Computed values

* La₂Li₂Se₁₀Ti₃ [I4/mmm, tetragonal], under 4 GPa pressure: PET-OMAD-S (machine-learned potential) volume 20.4 Å³ per atom
* AlGaO₆Sc₂ [P-6m2, hexagonal]: DFT-PBE (remark: doubtful: it includes the strain energy of another functional's geometry) formation energy -2.93 eV per atom
* ScGe2SbTe5 [P3m1], +1% biaxial strain in the (0001) plane: DFT-HSE06 theoretical smallest direct gap 0.631 eV
* CGeSi₆ [Pm, monoclinic]: DFT (LDA) density of states within about 0.2 eV of the Fermi level 0.088 states/eV per atom
* Cl₂InN₂V [Cm, monoclinic]: PBE+D3(BJ) formation energy -0.59 eV per atom
* MoN₂Ti [P-3m1, trigonal]: DFT-PBEsol volume 9.6 Å³ per atom
* MnO₆Tb₂V [P2₁/c, monoclinic]: PBE+U (remark: 4f levels left out) theoretical gap between filled and empty bands at the mesh's k-points, which can be wider than the band gap (0 if under 0.1 eV) 1.34 eV
* BaCaIN [Pmm2, orthorhombic], under 2 GPa pressure: DFT-PBEsol lattice constant a 3.864 Å, lattice constant b 4.083 Å, lattice constant c 7.758 Å, density 4.319 g/cm³, mean distance to the nearest neighbour 2.533 Å, shortest distance from N to its first shell of neighbours 2.276 Å
* ditantalum pentoxide [Cmmm, orthorhombic]: DFT (LDA) theoretical band gap 2.07 eV; vs expt.: Ta2O5 (phase not stated): band gap 4.0 eV (approximate)
* CuBiH4 [Cmmm]: DFT (LDA) density of states within about 0.2 eV of the Fermi level 0.230 states/eV per atom
* As₄MgSi₂Zn [I-4, tetragonal]: r²SCAN+rVV10 electron effective mass 0.36 electron masses
* Co₃NiPbSi [P3m1, trigonal]: r²SCAN+rVV10 magnetic moment 0.61 μB per atom
* hexagonal diamond elemental silicon, under uniaxial strain of -0.5% in the [1-100] direction: SCC-DFTB (tight binding) energy relative to the unstrained cell 0.257 meV/atom, uniaxial stress, positive in tension -0.808 GPa
* AlN₂Sc [P4/mmm, tetragonal]: rSCAN (remark: without LO-TO splitting) highest zone-center phonon 655 cm⁻¹
* GaInMgO₄ [R3m, rhombohedral], +2.4% shear deformation between [1-100] and [0001]: PET-MAD-S 1.6+D3(BJ) (machine-learned potential) energy relative to the unstrained cell 1.479 meV/atom, shear stress 1.751 GPa
* S₄SnTi [P-3m1, trigonal]: GW (G₀W₀@PBE) theoretical band gap 1.12 eV
* FeNi₃ [Fm-3m, cubic]: MACE-MPA-0 (machine-learned potential) formation energy 0.03 eV per atom
* C₅Nb₂Ta₃ [C2/m, monoclinic]: PET-OMAD-S (machine-learned potential) formation energy -0.67 eV per atom
* SnGe2SiO8 [C2/m]: r²SCAN+D3(BJ) electron effective mass 0.30 electron masses
* BInSb₂ [R3m, rhombohedral]: DFT-PBE density of states within about 0.2 eV of the Fermi level 0.212 states/eV per atom, mean Fermi velocity 4.597 10⁵ m/s
* AlAs₂B [P3m1, trigonal]: PBE+D3 formation energy -0.02 eV per atom
* rock-salt scandium monoselenide: PBE+D3(BJ) density of states within about 0.2 eV of the Fermi level 0.600 states/eV per atom, mean Fermi velocity 6.604 10⁵ m/s, energy relative to the P-3m1 structure -155.8 meV/atom
* C15 ZrFe2 [Fd-3m], -1.5% uniaxial strain along [110]: DFT-PBEsol volume 13.8 Å³ per atom; vs expt.: unstrained ZrFe2 (Fd-3m): volume 14.83 Å³/atom (diffraction)
* Cu7In3 [C2]: PET-OMat-S (machine-learned potential) formation energy 0.06 eV per atom; vs expt.: Cu7In3 (δ, P-1): formation enthalpy -85 kJ/mol
* chalcopyrite MgSiAs2 [I-42d]: PW91 volume 24.5 Å³ per atom
* A15 PbV₃: DFT-r2SCAN density of states within about 0.2 eV of the Fermi level 1.138 states/eV per atom
* Mg2AsI [R3m], -3% uniaxial strain along [11-20]: DFT-PBEsol lattice constant a 4.442 Å, lattice constant c 22.24 Å, density 3.365 g/cm³, mean distance to the nearest neighbour 2.600 Å, shortest distance from I to its first shell of neighbours 2.928 Å, longest distance from I to its first shell of neighbours 3.312 Å
* In₆N₅P [P31m, trigonal]: GFN1-xTB (tight binding) shear modulus (Hill average) 25.66 GPa, Young's modulus (Hill average) 68.88 GPa, elastic constant C11 109.5 GPa, elastic constant C12 54.62 GPa, elastic constant C13 51.47 GPa, elastic constant C33 120.5 GPa
* SSeTeZn₃ [P3m1, trigonal], -1.5% (11-20) biaxial strain: DFT-PBE electron effective mass 0.11 electron masses
* Ba₂HfO₆Zr [P4/mmm, tetragonal]: SevenNet-l3i5 (machine-learned potential) volume 15.1 Å³ per atom
* GaAs [Pa-3], on the lattice of InAs: PBE0 (remark: doubtful: the k-mesh, or the interpolation on it, may be too coarse) theoretical smallest direct gap 0.672 eV; vs expt.: unstrained GaAs (F-43m): band gap 1.43 eV (bulk)
* Ge₂K₂Se₅ [P2₁/m, monoclinic], +4.5% shear deformation between [001] and [010]: DFT-PBE (remark: doubtful: the cell may not be fully relaxed) hole mass (harmonic mean over directions) 2.914 m_e, energy relative to the unstrained cell 0.343 meV/atom